HSEsol gives Ba2CuO2Br (R-3m) a formation enthalpy of -2.2 eV atom⁻¹.

r2SCAN meta-GGA gives BaPdHg2 (Cmcm) a formation enthalpy of -0.6 eV atom⁻¹.

r2SCAN meta-GGA predicts that RbMn2RuO6 (C2/m) has a formation enthalpy of -1.8 eV atom⁻¹.

r2SCAN meta-GGA gives elpasolite Cs2NaLaCl6 a formation enthalpy of -2.5 eV atom⁻¹. Measurements on it find a formation enthalpy of -2391 kJ/mol (ideal cryolite (elpasolite), cubic, single crystal, 298 K, solution calorimetry with thermochemical cycle).

r2SCAN meta-GGA gives NaV2F6 (P4/nbm) a formation enthalpy of -3.2 eV atom⁻¹.

r2SCAN meta-GGA gives YAs2P3 (P21/m) a formation enthalpy of -0.6 eV atom⁻¹.

HSEsol predicts that Ba2PCl (R-3m) has a formation enthalpy of -1.9 eV atom⁻¹.

HSE06+D3 predicts that Fe2P-type BaI2 has a formation enthalpy of -2.1 eV atom⁻¹. In experiments on BaI2 (Pnma), the formation enthalpy is -605.5 kJ/mol, or -2.092 eV/atom (298.15 K, solution calorimetry).

r²SCANh gives Ac2SeF4 (P4mm) a formation enthalpy of -3.9 eV atom⁻¹.

r²SCAN+rVV10 gives TlScF4 (P4/mbm) a formation enthalpy of -3.5 eV atom⁻¹.

r2SCAN meta-GGA predicts that Pb2MoO5 (P4mm) has a formation enthalpy of -1.7 eV atom⁻¹. As measured, Pb2MoO5 (C2/m) has a formation enthalpy of -1274 kJ/mol (298.15 K, solution calorimetry).

r2SCAN meta-GGA predicts that CaLu3ON3 (P4/mmm) has a formation enthalpy of -2.3 eV atom⁻¹.